Sr₂BaO₃ (space group P3̄m1) by HSE06 => calculated least direct gap 4.15 eV
BiNiIO6 (space group P-31c) by HSE06 => calculated least direct gap 3.20 eV
YTlP₂Se₆ (space group P2₁) by HSE06 => calculated least direct gap 2.49 eV, calculated band gap with spin-orbit coupling 2.19 eV
MgNa₆O₄ (space group P6₃mc) by HSE06 => calculated least direct gap 3.80 eV
TeSe₂ (space group C2) by HSE06 => calculated least direct gap 1.25 eV, calculated band gap with spin-orbit coupling 1.08 eV
ZnAs (space group Pbca) by HSE06 => calculated least direct gap 1.37 eV, calculated band gap with spin-orbit coupling 0.91 eV [experimental value: band gap = 0.9 eV (diffuse reflectance)]
Pr6MoO12 (space group R-3) by HSE06 (remark: 4f levels left out) => calculated least direct gap 3.56 eV
AgTlSe (space group Pnma) by HSE06 => calculated least direct gap 1.22 eV
Ag2SnSeS2 (space group Cmc21) by HSE06+D3 => calculated least direct gap 1.15 eV, calculated band gap with spin-orbit coupling 1.14 eV, density 5.38 g/cm³, energy above competing phases 53 meV/atom
WLu₂O₆ (space group P4₂/mnm) by HSE06 => calculated least direct gap 4.20 eV, density 8.95 g/cm³, energy above competing phases 61 meV/atom
InAlSe3 (space group P61) by HSE06 => calculated least direct gap 2.72 eV, calculated band gap with spin-orbit coupling 2.58 eV
TaMgLaCaO₆ (space group P2₁) by HSE06 => calculated least direct gap 6.07 eV, density 6.47 g/cm³, energy above competing phases -21 meV/atom
Sr3BiN (space group Pm-3m) by HSE06 => calculated least direct gap 0.92 eV [experimental value: optical gap = 0.89 eV (at an unstated temperature, by diffuse reflectance, on a powder)]
Ga₂Te₃ (space group Cc) by HSEsol => calculated least direct gap 1.49 eV, density 5.66 g/cm³, energy above competing phases -2 meV/atom [experimental value: Ga2Te3 (sphalerite, F-43m): density = 5.75 g/cm³]
Ca₂SF₂ (space group P3̄m1) by HSE06 => calculated least direct gap 4.77 eV
CaNa₆Br₈ (space group Fm3̄m) by HSE06 => calculated least direct gap 5.46 eV, density 3.11 g/cm³, energy above competing phases -1 meV/atom
rhombohedral AlLaO₃ (space group R3̄c) by HSE06 => calculated least direct gap 5.37 eV [experimental value: band gap = 5.6 eV (perovskite)]
Nd₂PbSi₂Se₈ (space group C2/c) by HSE06 (remark: 4f levels left out) => calculated least direct gap 2.64 eV, calculated band gap with spin-orbit coupling 2.38 eV
NbCsOBr₄ (space group C2) by HSEsol => calculated least direct gap 3.01 eV, density 4.36 g/cm³, energy above competing phases 14 meV/atom
SnAu₂BaS₄ (space group C222₁) by HSE06 => calculated least direct gap 1.82 eV
ordered Hg₀.₄Cd₀.₄Zn₀.₂Te (space group I4̄m2) by HSE06 => calculated least direct gap 0.87 eV
CaSn(AsO4)2 (space group C2/c) by HSE06 => calculated least direct gap 4.41 eV, calculated band gap with spin-orbit coupling 4.31 eV
ordered LiSn₀.₅Si₀.₅S₂ (space group I4̄2m) by HSE06 => calculated least direct gap 2.58 eV, calculated band gap with spin-orbit coupling 2.35 eV
zinc-blende CoO (space group F4̄3m) by HSE06 => calculated least direct gap 2.51 eV